First-principles data

TaNb2N3 (space group Amm2) by DFT (PBE) → length of lattice vector a 2.888 Å, unit cell dimension b 2.958 Å, c 15.37 Å, calculated density 10.34 g/cm³, average distance from each atom to its closest neighbor 2.228 Å
Ti<sub>2</sub>W<sub>3</sub>Cu (space group C2, #5), pressurized to 12 GPa by DFT (PBEsol) → length of lattice vector a 5.045 Å, unit cell dimension b 7.928 Å, c 4.896 Å, calculated density 13.55 g/cm³, average distance from each atom to its closest neighbor 2.588 Å, shortest W–X distance (X in the first shell) 2.579 Å
RuNiTi<sub>2</sub> (space group P4/mmm, #123), pressurized to 6 GPa by DFT (PBE) → length of lattice vector a 3.051 Å, c 5.889 Å, calculated density 7.740 g/cm³, average distance from each atom to its closest neighbor 2.604 Å, mean bond length between the Ti site and its 14 nearest neighbours 2.785 Å
kyanite (Al2SiO5) (space group P-1), -3% uniaxial strain along [001] by r2SCAN meta-GGA → length of lattice vector a 5.613 Å, unit cell dimension b 7.154 Å, c 7.614 Å, calculated density 3.727 g/cm³, average distance from each atom to its closest neighbor 1.704 Å, shortest Si–X distance (X in the first shell) 1.620 Å [observed: Al2SiO5 (P-1): a = 7.126, b = 7.852, c = 5.572 Å (single crystal, single-crystal X-ray diffraction, on the paper's own axes); unstrained Al2SiO5 (kyanite, P-1): density = 3.67 g/cm³ (293 K)]
ZrTiH<sub>2</sub> (space group Pmmm, #47), -1% (010) biaxial strain by DFT (PBE) → length of lattice vector a 3.038 Å, unit cell dimension b 3.176 Å, c 4.751 Å, calculated density 5.111 g/cm³, average distance from each atom to its closest neighbor 1.919 Å, shortest Ti–X distance (X in the first shell) 1.881 Å
CdZn<sub>3</sub>S<sub>2</sub>Se<sub>2</sub> (space group P3m1, #156) by DFT (PBE) → length of lattice vector a 4.012 Å, c 13.30 Å, calculated density 4.750 g/cm³, average distance from each atom to its closest neighbor 2.440 Å, shortest Se–X distance (X in the first shell) 2.467 Å, distance from selenium to the furthest atom in its first coordination sphere 2.599 Å
Ti2Pt2SiGe (space group P-4m2), +0.8% biaxial strain in the (001) plane by DFT (PBE) → length of lattice vector a 4.233 Å, c 11.78 Å, calculated density 9.226 g/cm³, average distance from each atom to its closest neighbor 2.568 Å, shortest Pt–X distance (X in the first shell) 2.547 Å, distance from platinum to the furthest atom in its first coordination sphere 2.609 Å
Eu<sub>3</sub>Pd<sub>8</sub>CuAs<sub>6</sub> (space group C2/m, #12) by PBE+U → length of lattice vector a 16.87 Å, unit cell dimension b 4.137 Å, c 10.17 Å, cell angle beta (conventional cell) 107.4 °